{"formula": "Pb₆CdSe₇", "sg": "I4/mmm", "xc": "mBEEF", "cell volume per atom [Å³ per atom]": 29}
{"formula": "RuRh2Pt", "sg": "I-4m2", "case": "+1% uniaxial strain along [001]", "xc": "r²SCAN+rVV10", "cell volume per atom [Å³ per atom]": 14}
{"formula": "silver", "experimental value": "volume = 17.06 Å³/atom (diffraction)", "xc": "r²SCAN", "cell volume per atom [Å³ per atom]": 17}
{"formula": "Sr₂MgCu", "sg": "P4mm", "xc": "rVV10", "cell volume per atom [Å³ per atom]": 31}
{"formula": "Heusler MnPd2Ge", "sg": "Fm-3m", "xc": "r²SCAN", "cell volume per atom [Å³ per atom]": 15}
{"formula": "SrYPb₄", "sg": "I4̄m2", "xc": "r²SCAN+SOC", "cell volume per atom [Å³ per atom]": 33}
{"formula": "Y₂Ag₂Se₃S", "sg": "Cm", "case": "at 6 GPa", "xc": "mBEEF", "cell volume per atom [Å³ per atom]": 23}
{"formula": "PbBi₂HfO₆", "sg": "R3", "xc": "r²SCAN", "cell volume per atom [Å³ per atom]": 16}